formula & space group & system & functional & remark & result & expt. \\
\hline
(11-20) Zr$_2$AlN surface & R-3m & slab thickness = 9.6 Å & r²SCAN+rVV10 & - & surface formation energy 2.11 J/m2 & - \\
(010) Al$_4$CO$_4$ surface & Cmc2$_1$ & slab thickness = 8.6 Å & MACE-MPA-0+D3(BJ) (machine-learned potential) & - & surface formation energy 2.57 J/m2 & - \\
Na2CO3 & P63/mmc & - & HSE06 hybrid DFT & - & cell volume per atom 12.3 Å³/atom & Na2CO3 (C2/m): volume = 11.56 Å³/atom (295 K, diffraction) \\
Fe$_6$In$_2$Sn$_3$Pb & Imm2 & - & DFT (PBEsol) & not the ground state & net spin moment 0.88 μB/atom & - \\
KTaN2 & I-42d & (110) surface, 8.2 Å film & r2SCAN meta-GGA & - & ionization potential (IP) 3.60 eV & - \\
La$_2$Ti$_2$O$_7$ & C2/m & - & r2SCAN meta-GGA & - & calculated maximum bandgap in the neighbourhood of the Fermi energy 4.576 eV; calculated E$_{LUMO}$ − E$_{HOMO}$ 4.576 eV & La2Ti2O7 (monoclinic perovskite, P21): band gap = 3.8 eV \\
Ba$_2$SrAg & Pnma & - & MS-PBEl & - & N(E) within ~0.4 eV of E$_F$ 1.188 states/eV per atom & - \\
Zr$_2$PdNi$_3$Al$_2$ & P3m1 & Ga substituting for Al (next to 3 Ni and 3 Pd), site fraction 1/8 & HSE06 hybrid DFT & - & N(E) within ~0.4 eV of E$_F$ 0.470 states/eV per atom & - \\
ThTlTe2Cl & P-1 & Br substituting for Cl, 1 in 6 & HSE06 hybrid DFT & - & calculated maximum bandgap in the neighbourhood of the Fermi energy 1.982 eV; calculated E$_{LUMO}$ − E$_{HOMO}$ 1.982 eV & - \\
Sr$_2$CuO$_2$ClI & I4mm & neutral missing I atom, supercell size: 35 atoms, reference: pure elements & HSE06 hybrid DFT & doubtful: it includes the strain energy of another functional's geometry & formation energy E$_f$ 1.18 eV & - \\
GeSi$_{11}$ & P31m & Al substituting for Si (site 5 of 5), site fraction 1/66 & DFT-LDA & doubtful: it includes the strain energy of another functional's geometry & substitution energy E$_{sub}$ 0.58 eV & - \\
(001) Pd$_4$Te surface & P-42$_1$c & slab thickness = 11.5 Å & DFT (PBEsol) & - & work function φ 4.75 eV & - \\